When RbGdSi(CN2)4 (space group I-4, No. 82) is calculated with HSE06, the computed minimum direct band gap is 5.72 eV.
When Li3SbTe4 (space group I-42m, No. 121) is calculated with r2SCAN+rVV10, the computed minimum direct band gap is 1.14 eV.
We ran HSEsol on Ge4Te3Se (space group R3m, No. 160) and found that its computed minimum direct band gap is 0.35 eV, its density ρ is 6.10 g/cm3 and its energy relative to the most stable decomposition products is 36 meV/atom.
When orthorhombic magnesium silicon nitride (space group Pna21, No. 33) is calculated with HSE06, the computed minimum direct band gap is 6.00 eV, the density ρ is 3.16 g/cm3 and the energy relative to the most stable decomposition products is -215 meV/atom. In the lab, it shows a density of 3.12 g/cm³ (X-ray density, X-ray powder diffraction). In the lab, MgSiN2 (Pna21) shows a smallest direct gap of 6.35 eV (film, optical transmittance).